DFT results

UNpO2F4 [Pmc21]; r²SCAN+rVV10; formation enthalpy -3.87 eV/atom
MnTi2Br6 [C2/m]; r²SCAN+U+rVV10; theoretical bandgap energy 2.08 eV
K2Cu2ThS4 [C2/m]; r²SCAN+rVV10; atomic volume 22.7 Å³/atom
Rb4ZnBi2 [C2221]; DFT-HSE06; theoretical smallest direct band-gap energy E_g,dir 1.00 eV
KEuCu2Te4 [P4mm]; r²SCAN+rVV10; theoretical density 6.41 g/cm3; E_compound − E_competing phases 23 meV atom⁻¹; energy of cohesion 3.49 eV/atom; density of states at the Fermi energy 0.48 per eV per atom
Sm2Rh15 [R-3m]; DFT-PBE; theoretical density 11.21 g/cm3; density of states at the Fermi energy 1.35 per eV per atom
WP2O7 [P21/c]; DFT-r2SCAN; theoretical density 4.21 g/cm3; E_compound − E_competing phases 42 meV atom⁻¹; energy of cohesion 5.63 eV/atom
BaCu2(BO3)2 [I4/mcm]; DFT-r2SCAN; formation enthalpy -2.09 eV/atom
Ge2Sb2Te3Se2 [P-3m1]; r²SCAN+D4; theoretical density 6.14 g/cm3
CsCoO2 [Pna21]; r²SCAN+U; maximum atomic magnetic moment μ_max 2.68 Bohr magnetons; μ_0M 0.00 T; energy gain of the FM state over the most stable alternative spin configuration -277 meV per magnetic atom; vs experiment: CsCoO2 (Cmce): ordered moment = 2.628 μB (for Co, 300 K, neutron powder diffraction)
TlNbS3 [Pnma]; r²SCAN+rVV10; net spin moment 0.00 μB/atom
ordered W0.5Mo0.5Cl3 [P312]; r²SCAN linear response, mean field; T_N^MFA (linear response) 500 K
LiBaAlAs2 [I-4m2]; DFT-HSE06; theoretical smallest direct band-gap energy E_g,dir 1.41 eV
Mo2Mn4ZnAl [R-3m]; DFT-r2SCAN; theoretical density 7.23 g/cm3; energy of cohesion 3.71 eV/atom; density of states at the Fermi energy 0.44 per eV per atom
Mn4Co2Ga2B [I4/mmm]; DFT-r2SCAN; theoretical density 7.33 g/cm3; energy of cohesion 4.00 eV/atom; density of states at the Fermi energy 0.412 per eV per atom
Lu2Ni3B6 [Cmmm]; DFT-PBE; theoretical density 8.74 g/cm3; E_compound − E_competing phases -25 meV atom⁻¹; energy of cohesion 6.04 eV/atom; density of states at the Fermi energy 0.43 per eV per atom